DFT results

Compound	Symmetry	System	Functional	Remark	Result	measured
Bi₃BrO₄	#123	-	DFT-r2SCAN	without LO-TO splitting	highest optical phonon frequency at Γ 504 cm⁻¹	-
MnPt₅	#65	biaxially strained by -2% in the (010) plane	DFT-r2SCAN	-	wavenumber of the lowest-lying optical phonon at the Brillouin zone centre (negative if imaginary) 90.68 cm⁻¹	-
1T-SnSe2	P-3m1	-	r2SCAN+D3(BJ)	doubtful: two programs disagree under rVV10	average lattice thermal conductivity at room temperature 6.945 W/mK; c-axis lattice thermal conductivity at room temperature 1.311 W/mK; κl,avg (300 K, no isotope scattering) 7.077 W/mK	thermal conductivity = 0.9 W/(m K) (single crystal, along c, 300 K, laser flash)
Al₄NSb₃	#121	uniaxial [110] strain of +3%	DFT-r2SCAN	-	calculated Eg (direct) 0.569 eV	-
AlCd₃O₆Sc	#160	under 12 GPa	DFT-PBEsol	without LO-TO splitting	highest optical phonon frequency at Γ 747 cm⁻¹	-
Al₂AsIn₃P₄	#160	-	DFT-r2SCAN	-	average volume per atom 24.1 A^3/atom	-
B2 MnRh	-	biaxially strained by +2.4% in the (110) plane	r2SCAN+rVV10	-	magnetization M 2.10 μB per atom	-
AsHgI₃Zn₂	#6	-	DD-r2SCANH	-	calculated band gap Eg 2.18 eV	-
Mg2LaS3	P-3m1	-	PET-OMat-S (machine-learned potential)	-	B0 72 GPa	-
Cs2K2OI2	I4/mmm	-	SevenNet-l3i5 (machine-learned potential)	-	Hill shear modulus 3.18 GPa; Young's modulus E in the Hill approximation 8.69 GPa; elastic stiffness c11 22.91 GPa; elastic stiffness c12 12.05 GPa; elastic stiffness c13 4.23 GPa; elastic stiffness c33 15.27 GPa	-
BeZnSe2	Pmn21	-	PET-OMAD-S (machine-learned potential)	-	average volume per atom 19.5 A^3/atom	-
Ag₂GeHgTe₄	#121	-	PET-OMAD-S (machine-learned potential)	-	B0 44 GPa	-